Calculated properties

Ni3Ga4B3O15 [P1] / PBE+U / maximum site-projected spin moment 1.820 μB
magnesium rhodium phosphide (MgRh6P4) [P-6m2], biaxial ε_∥ = +2%, (0001) plane / PET-MAD-S 1.6 (machine-learned potential) / average volume per atom 13.9 Å³/atom; vs measured: unstrained MgRh6P4 (P-6m2): volume = 13.69 Å³/atom (diffraction)
Cd6SSe5 [P3m1] / AM05 / average volume per atom 27.6 Å³/atom
B3SbN2As2 [P3m1] / DFT (LDA) / heat of formation 0.11 eV/atom
SnGe5 [P3m1], at 3 GPa / TPSS / theoretical bandgap 0.00 eV
Co3NiCu2 [Cm], +1% uniaxial strain along [010] / DFT-PBE / theoretical bandgap 0.00 eV
WMo3S7Se [P3m1], +1% biaxial strain in the (0001) plane / PBE+D3(BJ) / a 3.197 Å / c-axis lattice parameter 24.28 Å / mass density 5.987 g/cm³ / mean nearest-neighbour distance 2.419 Å / smallest first-neighbour distance of molybdenum 2.401 Å / distance from Mo to its farthest first-shell neighbor 2.519 Å
vanadium selenide (VSe) [Cmcm], P = 8 GPa / mBJ / maximum site-projected spin moment 2.172 μB
hafnium titanium nitride (HfTi5N6) [P-6m2], same cell size and shape as HfZr5N6 / DFT-PBEsol / density of states within about 0.4 eV of the Fermi energy 0.470 states/eV per atom
SrHfBi2Sb2 [Aem2], +3% biaxial strain in the (100) plane / DFT-PBEsol (remark: doubtful) / ΔE vs. the undeformed cell 16.40 meV/atom
Ni3Cu3Sn2 [Pm] / DFT (LDA) / average volume per atom 12.6 Å³/atom
MoB2 [P6/mmm], on the lattice of VB2 / DFT (r2SCAN) / θ_D from the mean sound velocity 898.0 K; vs measured: unstrained MoB2 (phase not stated): Debye temperature = 534 K (calorimetric, low-temperature heat capacity)
CuAu-I ordered GaInAs2 [P-4m2], +1% biaxial strain in the (001) plane / r²SCAN0 / theoretical minimum direct band gap 1.543 eV; vs measured: unstrained Ga0.5In0.5As (alloy, F-43m): band gap = 0.75 eV
Al [Fm-3m] / DFT-PBE / C44 34.32 GPa; vs measured: C44 = 28 GPa (fcc, single crystal, 300 K, literature measurements)
SrAs2O6 [P-31m] / DFT-PBEsol / mass density 4.894 g/cm³ / mean nearest-neighbour distance 1.927 Å / a 4.902 Å / c-axis lattice parameter 5.437 Å / average distance from the Sr site to its 6 nearest neighbors 2.510 Å; vs measured: a = 4.85, c = 5.41 Å (PbSb2O6 type)
YHfZr3AlN2 [P3m1], P = 10 GPa / MACE-MPA-0 (machine-learned potential) / average volume per atom 16.6 Å³/atom